formula  space group  case  experiment  theory  calculated energy gap [eV]
ordered GaTe₀.₅Se₀.₅  P-6m2, hexagonal  -  GaTe0.5Se0.5 (alloy, monoclinic, C2/m): band gap = 1.8 eV (nanostructure, photoluminescence)  GW (G0W0 from PBE)  0.84
TaScGe₄  F222, orthorhombic  (110)-oriented surface, film thickness 4.5 Å  -  GGA-PBE  0.00
MoTiSr₂BaO₈  R3m, rhombohedral  -  -  HSE  4.31
NiRuGe₂  P2₁/m, monoclinic  -  -  GGA-PBEsol  0.00
CsCl-type CoSi  -  (110)-oriented surface, film thickness 9.7 Å  -  vdW-DF  0.00
Sn₄ZrHf₃S₁₆  P2/m, monoclinic  -  -  rSCAN  0.71
alpha-AlLiSi₂O₆  -  -  -  HSE06@PBE  7.44
ZnMg₂O₃  P-3m1, trigonal  (10-10)-oriented surface, film thickness 7.7 Å  -  GGA-PBEsol  0.00
Fe₈S₄TeSe₃  -  sheet  -  WC  0.00
GaSbP₆  R3m, rhombohedral  (11-20)-oriented surface, film thickness 18.2 Å  -  r²SCAN  0.00
CdI2-type MgI₂  -  -  -  HSE06+D3(BJ)  4.45
Mg4Te3Se  P-43m  -  -  GGA-PBE  2.08